Simulation summary

Within r2SCAN+rVV10, a cobalt atom occupying a platinum lattice site in TaPt (#129) (1 in 16) is found to have a density of states N(E) averaged over approximately EF ± 0.4 eV of 0.470 states/eV per atom. Within DFT-HSE06, Y2Rh3Sn5 (#4) is found to have a density of states N(E) averaged over approximately EF ± 0.4 eV of 0.334 states/eV per atom. Within mBEEF, a gallium atom occupying a chromium lattice site (4-fold site) in Cr23C6 (#225) (1 in 23) is found to have an energy of substitution of 0.0 eV. Within DFT (LDA), a tin atom occupying a phosphorus lattice site (site 1 of 4) in HgGa4P4Se (#8) (1 in 12) is found to have a calculated largest gap near EF of 0.256 eV and a calculated energy gap between occupied and unoccupied states of 0.000 eV. The (100) surface plane of ScCo4Sb2 (#136) (10.9 Å film) was studied in PBEsol+DMFT, where its max. long-lived d moment (PM state) equals 1.349 μ_B, its maximum short-time (τ = 0) d-shell moment equals 1.754 μ_B and its mass enhancement m*/m equals 2.464. Within DFT-HSE06, the (010) surface plane of TlHfSe2Cl (#11) (11.3 Å film) is found to have a CBM depth below vacuum of 3.6 eV. The (100) surface plane of K2NaScF6 (#87) (8.9 Å film) was studied in DFT-r2SCAN, where its CBM depth below vacuum equals 1.5 eV. An antimony atom occupying a sulfur lattice site (site 1 of 2) in a sheet of ZrTiSnS6 (1 in 24) was studied in DFT-HSE06 (remark: doubtful: it includes the strain energy of another functional's geometry), where its energy of substitution equals 2.1 eV. Within rSCAN, ScFeAl5 (#123) (remark: doubtful: the average over energy may be far from the value at the Fermi level itself, and can even change the other way) is found to have a density of states N(E) averaged over approximately EF ± 0.4 eV of 0.413 states/eV per atom. A (101)-cut slab of Ag2In (about 8 Å thick ({610} on the underlying cubic axes), with Sn for the outermost In) was studied in HISS, where its work function Φ equals 4.5 eV. A silicon atom occupying an aluminum lattice site in CaAl2Te4 (#66) (1 in 12) was studied in PET-MAD-S 1.6 (machine-learned potential), where its energy of substitution equals 1.6 eV. Within DFT-PBEsol, Zr3TaC2N2 (R-3m) is found to have a V/N of 12 Å³/atom. Within DFT-r2SCAN, V6Pb2O (#164) is found to have a density of states N(E) averaged over approximately EF ± 0.4 eV of 0.670 states/eV per atom. The (110) surface of Zr4PdAu (P4/mmm) (9.3 Å film) was studied in DFT-r2SCAN, where its work function Φ equals 3.7 eV. Within optB88-vdW, a bromine atom occupying an oxygen lattice site (site 4 of 8) in SiO2 (#12) (1 in 24) is found to have a total spin moment ms of the cell of 1 μ_B and a largest single-site spin moment (m_max) of 0.351 μ_B. Within DFT-r2SCAN, a neutral vacancy on the iron sublattice in LiFePO4 (#63) (28-atom cell, from the pure elements) (remark: doubtful) is found to have an E_f of 1.3 eV. Experiment gives SrAuBi (P63mc) a = 4.782, c = 8.64 Å (single crystal, 110 K, synchrotron single-crystal X-ray diffraction). Within DFT-PBEsol, SrAuBi (#186) is found to have an a-axis lattice constant of 4.820 Å, a length of lattice vector c of 8.481 Å, a calculated density of 9.605 g/cm3, a mean nearest-neighbor separation of 2.987 Å and a min. internuclear distance of 2.815 Å. Within MS2, the neutral lithium interstitial in YGe2TaO8 (#82) (24-atom cell) is found to have a total spin moment ms of the cell of 1 μ_B and a largest single-site spin moment (m_max) of 0.358 μ_B. Within DFT-HSE06, the (010) surface plane of MgCdS2 (#8) (4.1 Å film) is found to have a calculated band gap of 3.8 eV. The (001) surface plane of Rh4InSe8 (#216) (10.5 Å film) was studied in MACE-MPA-0 (machine-learned potential), where its surface energy σ equals 0.4 J/m^2. LaY2Li2Ag (#107) was studied in DFT-PBEsol, where its density of states N(E) averaged over approximately EF ± 0.4 eV equals 1.145 states/eV per atom and its energy of mixing ΔE_mix (reference states: LaY2Ag3 and LaY2Li3, both in space group P4/mmm) equals -18.51 meV atom⁻¹. A neutral N vacancy (site 2 of 4) in Ga2Al3N4P (R3m) (30-atom cell) was studied in DFT-HSE06, where its density of states N(E) averaged over approximately EF ± 0.4 eV equals 0.109 states/eV per atom. Within HSEsol, the (110) surface of YSc2Al (P4mm) (9.4 Å film) is found to have a density of states N(E) averaged over approximately EF ± 0.2 eV of 0.718 states/eV per atom. ScZnGaAl (#47) was studied in DFT-PBEsol, where its density of states N(E) averaged over approximately EF ± 0.4 eV equals 0.318 states/eV per atom. Within HISS+SOC, the (100) surface plane of La5P4As (#71) (8.5 Å film) is found to have a calculated min. direct gap of 0.794 eV. NdP (#225) was studied in DFT-PBEsol, where its magnetization M equals 1.5 μB/atom. Within PET-OMat-S (machine-learned potential), Co9B2CSn3 (#164) is found to have a bulk modulus K of 194 GPa. The (11-20) surface plane of Pb3SnO6 (#148) (5.9 Å film) was studied in DFT (LDA), where its IP equals 5.5 eV. Within MACE-MPA-0 (machine-learned potential), a neutral vacancy on the calcium sublattice (8-fold site) in Ca3Au4Sn (#166) (32-atom cell, from the pure elements) is found to have an E_f of 2.2 eV. The (010) surface plane of Au3Sb2 (#72) (17.0 Å film) was studied in DFT-HSE06, where its calculated band gap equals 0.0 eV. Within BEEF-vdW, a neutral vacancy on the cesium sublattice in CsGdS2 (#194) (32-atom cell) is found to have a calculated largest gap near EF of 1.828 eV and a calculated energy gap between occupied and unoccupied states of 0.000 eV. Zr6RuBi2 (P31m) was studied in DFT-r2SCAN, where its density of states N(E) averaged over approximately EF ± 0.4 eV equals 0.855 states/eV per atom.